Task: estimate the r2SCAN+rVV10 result for KCa4Co8GaGe7 (I4mm).
Answer: volume per atom 18.0 Å³/atom

Q: What does r2SCAN+rVV10 give for magnesium hexafluorostannate (R-3)?
A: The volume per atom is 12.6 Å³/atom.

Q: What does HSEsol give for KGd3O2NI3 (Fmmm)?
A: The volume per atom is 26.3 Å³/atom.

Q: What does r2SCAN+rVV10 give for Be4PoTe3 (Pmn2_1)?
A: The volume per atom is 23.0 Å³/atom.

Task: estimate the r²SCAN result for Na2LiTi3As3 (P6_3/mcm).
Answer: volume per atom 17.5 Å³/atom

Task: estimate the r2SCAN+rVV10 result for LiBiO3 (R-3).
Answer: volume per atom 12.2 Å³/atom

Task: estimate the r2SCAN+rVV10 result for ZnBeTe2 (P-4m2).
Answer: volume per atom 25.2 Å³/atom

Task: estimate the HSE result for BiSbO4 (Pnna).
Answer: volume per atom 13.4 Å³/atom
Experimentally, BiSbO4 (C2/c) has a volume of 12.86 Å³/atom (293 K, diffraction).

Task: estimate the r²SCAN result for KNaBa7Al12O24Te (R3m).
Answer: volume per atom 19.1 Å³/atom

Task: estimate the r²SCAN result for In7SnGe7BO28 (P1).
Answer: volume per atom 12.5 Å³/atom

Q: What does LDA give for ZrNi4Ge2 (P4_2/mnm)?
A: The volume per atom is 12.6 Å³/atom.

Q: What does r2SCAN+rVV10 give for ThZr4Ti2TcSe16 (C2/m)?
A: The volume per atom is 25.4 Å³/atom.

Q: What does HSE give for BiMg8RhSn14O40 (Pm)?
A: The volume per atom is 12.9 Å³/atom.

Q: What does r²SCAN give for NaSnSbO3 (P2_13)?
A: The volume per atom is 20.0 Å³/atom.

Q: What does r2SCAN+U give for LaBi7Fe6(BO3)14 (R-3)?
A: The volume per atom is 11.1 Å³/atom.

Q: What does r²SCAN give for ZrTi2O6 (Pnma)?
A: The volume per atom is 10.6 Å³/atom.

Task: estimate the r²SCAN result for NaAcMnWO6 (Pc).
Answer: volume per atom 12.8 Å³/atom

Task: estimate the HSEsol result for Li6InSn8Br24 (C2).
Answer: volume per atom 31.7 Å³/atom

Q: What does r²SCAN give for AcAl2 (P6/mmm)?
A: The volume per atom is 28.1 Å³/atom.

Q: What does r²SCAN give for La2HgPdO6 (P21/c)?
A: The volume per atom is 13.9 Å³/atom.

Task: estimate the r²SCAN result for CsMgTeBr (P2_1/c).
Answer: volume per atom 38.8 Å³/atom

Task: estimate the r²SCAN result for LuTi4C2O4 (P2/m).
Answer: volume per atom 11.2 Å³/atom

Task: estimate the r2SCAN+U result for Co8OsO4(SO4)7 (Pm).
Answer: volume per atom 11.4 Å³/atom

Q: What does r²SCAN give for Rb3Nb8O12 (P4mm)?
A: The volume per atom is 15.2 Å³/atom.

Task: estimate the r2SCAN+rVV10 result for AgCrSe2 (R3m).
Answer: volume per atom 20.8 Å³/atom
Measurements on it find a volume of 20.74 Å³/atom (300 K, diffraction).

Q: What does r²SCAN give for Zr3TeO8 (Pc)?
A: The volume per atom is 12.4 Å³/atom.

Task: estimate the r²SCAN result for YZrN2 (R-3m).
Answer: volume per atom 13.2 Å³/atom

Q: What does r²SCAN give for Co2GeAs (Pmn2_1)?
A: The volume per atom is 12.9 Å³/atom.

Task: estimate the r²SCAN result for Nb2SiCAs2 (P-4m2).
Answer: volume per atom 14.5 Å³/atom

Task: estimate the r²SCAN result for CsWO3F (P-6).
Answer: volume per atom 17.8 Å³/atom

Task: estimate the r²SCAN result for Pd5AgAu3In (C2/m).
Answer: volume per atom 16.3 Å³/atom

Task: estimate the r2SCAN+rVV10 result for Mg4SnAs4 (Cmcm).
Answer: volume per atom 25.0 Å³/atom